Formula; Space group; System; Functional; Remark; Result; experiment
SrPdAl3; I4mm; -; DFT-r2SCAN; -; mean atomic volume 20.9 Å³/atom; -
C₂H₄O₂SSe; Pc; -; HSE06+D3; -; computed electronic band gap 4.42 eV; -
P4Se3; R-3m; -; r2SCAN+D3(BJ); -; mean atomic volume 19.8 Å³/atom; -
CsHgGaF₆; P312; [112̄0]–[11̄00] shear strain: +3%; SCAN0; -; computed lowest direct band-gap energy E_dir 6.220 eV; -
LaCoNiGa₅; C2; -; DFT-r2SCAN; -; mean atomic volume 16.8 Å³/atom; -
Y₂RuZnC; P4/mmm; -; DFT-r2SCAN; -; D(E) averaged from about 0.2 eV below to about 0.2 eV above EF 0.268 states/eV per atom; -
Mg₂Pt₄B; Cmmm; -2% isotropic strain within the (001) plane; PET-OMAD-S (machine-learned potential); -; "E_strain 13.48 meV atom⁻¹; half-trace of the in-plane stress tensor (compression negative) -7.678 GPa"; -
Nb₄Cu₃Rh; Pmmm; -; PET-OMat-S (machine-learned potential); -; "GH 53.49 GPa; Young's modulus (Voigt–Reuss–Hill average) 145.2 GPa; νH 0.357; longitudinal sound velocity vl (polycrystalline) 5.180 km/s; vt (polycrystal) 2.440 km/s; Debye temperature from elastic wave velocities 328.8 K"; -
CoAsS; Pca21; -; GW (G0W0@PBE); -; computed lowest direct band-gap energy E_dir 1.352 eV; -
TaVGe; Imma; -; PBEsol+DMFT; -; "maximum long-time d-shell magnetic moment in the paramagnetic phase 0.210 Bohr magnetons; maximum instantaneous local moment of a d shell 1.840 Bohr magnetons; quasiparticle mass renormalisation 1.147"; -
FePtNiCu; I4̄m2; -; DFT-PBEsol; -; "D(E) averaged from about 0.2 eV below to about 0.2 eV above EF 0.517 states/eV per atom; average Fermi velocity 4.507 10⁵ m/s; spin polarization near EF -31.86 %; largest local magnetic moment (spin contribution) 2.941 Bohr magnetons; magnetocrystalline anisotropy energy density (positive for an easy axis) 0.927 MJ/m³; orbital magnetic moment of the most magnetic element 0.080 Bohr magnetons"; -
TaNb₂Se₆H₃; Cm; Cm ordering, 33% unlike pairs; B1WC; doubtful: it includes the strain energy of another functional's geometry; energy measured from that of the Cm ordering with an unlike-pair fraction of 67% 0.377 meV atom⁻¹; -
Xe; P63/mmc; at 2 GPa; rev-vdW-DF2; -; hole effective mass mh* harmonically averaged over directions 1.022 m_0; -
KScBi₂O₆; R3; -; DFT-PBEsol; -; K0 107 GPa; -
GeSi₇; I4̄2m; -; GW (G0W0@PBE); -; computed lowest direct band-gap energy E_dir 1.158 eV; -
Ti₃Co₂Au₃; P6̄2m; at 2 GPa; DFT-PBEsol; -; mean atomic volume 14.4 Å³/atom; -
CaIrFeGe₂; I4̄m2; -; DFT-r2SCAN; doubtful; mean atomic volume 17.7 Å³/atom; -
TiPt3S3Se5; P3m1; -; r2SCAN+D3(BJ); -; K0 44 GPa; -
UCu₂P₂; P3̄m1; +2.25% isotropic strain within the (101̄0) plane; TM; -; "D(E) averaged from about 0.2 eV below to about 0.2 eV above EF 0.526 states/eV per atom; spin polarization near EF 97.13 %; largest local magnetic moment (spin contribution) 1.999 Bohr magnetons"; unstrained UCu2P2 (P-3m1): ordered moment = 2 μB (for U)
HfTa₂C; Cmcm; -; LAK; doubtful: it includes the strain energy of another functional's geometry; energy measured from that of the Cmmm ordering with an unlike-pair fraction of 67% 148.1 meV atom⁻¹; -
Cd4HgS5; R-3m; -; DFT-PBEsol; -; formation energy from the elements -0.43 eV/atom; -
C₁₂H₁₂Br₄CuN₂; P1̄; +1.6% isotropic strain within the (100) plane; r2SCAN+D3(BJ); -; mean atomic volume 12.2 Å³/atom; unstrained C12H12Br4CuN2 (P-1): volume = 12.62 Å³/atom (120 K, diffraction)
PtSTe; F4̄3m; -; revTPSS; -; mean atomic volume 24.9 Å³/atom; -
VRh₆In; P4/mmm; -; MACE-MPA-0 (machine-learned potential); -; "GH 105.7 GPa; Young's modulus (Voigt–Reuss–Hill average) 273.5 GPa; stiffness matrix element C11 325.8 GPa; stiffness matrix element C12 172.7 GPa; stiffness matrix element C13 166.1 GPa; stiffness matrix element C33 330.4 GPa"; -